{"compound": "Ca3In2O6", "space_group": "I4/mmm", "method": "GGA-PBEsol", "calculated band gap E_g [eV]": 1.02}
{"compound": "Sn3Ge4Si3", "space_group": "Imm2", "system": "-0.75% equibiaxial strain in (001)", "method": "HSE", "calculated band gap E_g [eV]": 0.72}
{"compound": "Fe5Pb", "space_group": "P4/mmm", "method": "r²SCAN+rVV10", "calculated band gap E_g [eV]": 0.00}
{"compound": "AgPdNiGa", "space_group": "Pmmm", "method": "PBEsol+SOC", "calculated band gap E_g [eV]": 0.00}
{"compound": "intermetallic IrSn2", "space_group": "Fm-3m", "system": "+1.5% equibiaxial strain in (110)", "method": "MS2", "calculated band gap E_g [eV]": 0.00, "expt.": "unstrained IrSn2 (Fm-3m): band gap 0 eV (a metal, no gap)"}
{"compound": "beryllium zinc sulfide Be2Zn5S7", "space_group": "R3m", "method": "r²SCAN", "calculated band gap E_g [eV]": 3.12}
{"compound": "intermetallic TiPtRu2", "space_group": "P21/m", "method": "HSE", "calculated band gap E_g [eV]": 0.00}
{"compound": "WMoNbSSe5", "space_group": "Cm", "method": "rev-vdW-DF2", "calculated band gap E_g [eV]": 0.00}
{"compound": "calcium potassium selenide CaK2Se2", "space_group": "P-3m1", "method": "revM06", "calculated band gap E_g [eV]": 4.04}
{"compound": "FeCuBr2I2", "space_group": "P1", "system": "-1% equibiaxial strain in (001)", "method": "HSE03", "calculated band gap E_g [eV]": 1.79}
{"compound": "Ti2ZnN", "space_group": "P63/mmc", "method": "PBEsol+DMFT", "calculated band gap E_g [eV]": 0.00}
{"compound": "B7NP6", "space_group": "I-4m2", "system": "-1.5% equibiaxial strain in (001)", "method": "HSE", "calculated band gap E_g [eV]": 1.34}
{"compound": "indium gallium oxide In3GaO", "space_group": "Pm-3m", "system": "in the unit cell of Y3GaO", "method": "GGA-PBEsol", "calculated band gap E_g [eV]": 0.00}
{"compound": "InZnPSe", "space_group": "R3m", "method": "BLYP", "calculated band gap E_g [eV]": 0.41}
{"compound": "caesium silver bismuth bromide double perovskite", "system": "+1.2% equibiaxial strain in (001)", "method": "HSE06@PBE", "calculated band gap E_g [eV]": 1.98, "expt.": "unstrained Cs2AgBiBr6 (double perovskite, Fm-3m): band gap 2.1 eV (single crystal, indirect)"}
{"compound": "GaMgSiN3", "space_group": "Cc", "system": "-1% equibiaxial strain in (001)", "method": "GGA-PBEsol", "calculated band gap E_g [eV]": 3.59}
{"compound": "gold tantalum fluoride AuTaF6", "space_group": "P42/mcm", "system": "in the unit cell of AgTaF6", "method": "HSE", "calculated band gap E_g [eV]": 3.69}
{"compound": "Li3NbO4 (trilithium niobate)", "space_group": "P2/c", "method": "RS-DDH", "calculated band gap E_g [eV]": 6.32}
{"compound": "VSrAsO6", "space_group": "P312", "method": "LC-ωPBE", "calculated band gap E_g [eV]": 8.54}
{"compound": "Mg3Zn3Se4Te2", "space_group": "P3m1", "method": "HSE", "calculated band gap E_g [eV]": 1.68}
{"compound": "intermetallic V2Ni3", "space_group": "Cmcm", "method": "HSE", "calculated band gap E_g [eV]": 0.00}
{"compound": "barium nickel palladium phosphide BaNiPdP4", "space_group": "I-4m2", "system": "ε_[100] = -0.5%, uniaxial", "method": "HSE", "calculated band gap E_g [eV]": 0.00}
{"compound": "intermetallic MoPt2Al4", "space_group": "R-3m", "method": "r²SCAN", "calculated band gap E_g [eV]": 0.00}
{"compound": "SnBa4Ge3O12", "space_group": "P1", "method": "GGA-PBEsol", "calculated band gap E_g [eV]": 2.86}
{"compound": "Ca2Al3Ga5", "space_group": "Amm2", "system": "+3% biaxial strain in the (010) plane", "method": "HSE", "calculated band gap E_g [eV]": 0.00}
{"compound": "HgAg4Ge2S7", "space_group": "Cc", "method": "r²SCAN", "calculated band gap E_g [eV]": 0.92}
{"compound": "PbSnBeMgP4", "space_group": "Aem2", "method": "evGW0@r²SCAN", "calculated band gap E_g [eV]": 0.80}
{"compound": "LiH3N3C3O3Cl", "space_group": "R3m", "method": "PBEsol0", "calculated band gap E_g [eV]": 7.25}
{"compound": "TiW2O8", "space_group": "P-3m1", "method": "r²SCAN0", "calculated band gap E_g [eV]": 5.01}
{"compound": "cadmium bismuth oxide CdBi2O6", "space_group": "P-31m", "method": "HSE", "calculated band gap E_g [eV]": 1.29}
{"compound": "InScTeS5", "space_group": "P1", "system": "in the unit cell of InGaTeS5", "method": "r²SCAN", "calculated band gap E_g [eV]": 1.64}
{"compound": "LaSF", "space_group": "P4/nmm", "method": "M08-HX", "calculated band gap E_g [eV]": 4.34, "expt.": "band gap 2.71 eV (powder, diffuse reflectance)"}